Calculated properties

A film with its surfaces parallel to the (110) planes of Mo1 Ta4 V1 (thickness ≈ 9 Å, Cr substituted for the outermost V) was studied in hybrid DFT (HSE06), where its work function equals 4.76 eV.

Within DFT (r2SCAN), V substituting for Cd in wurtzite CdTe (P63mc) (1 in 18) (remark: doubtful: the run may have ended in a false, metastable or unconverged electronic or spin state) is found to have a calculated widest gap near the Fermi level of 0.854 eV and a calculated gap between filled and empty levels of 0.000 eV. In experiments on CdTe (P63mc), the band gap is 1.47 eV (film, UV-Vis absorption).

Se3 Te3 Ti1 Zr2 (Cm) was studied in r2SCAN+D3(BJ)+SOC (remark: doubtful: it includes the strain energy of another functional's geometry), where its energy of formation equals -1.22 eV per atom.

Within DFT-LDA, the (110) surface plane of Ba2 Zn1 (I4/mmm) (t_film = 5.7 Å) is found to have a work function of 1.05 eV.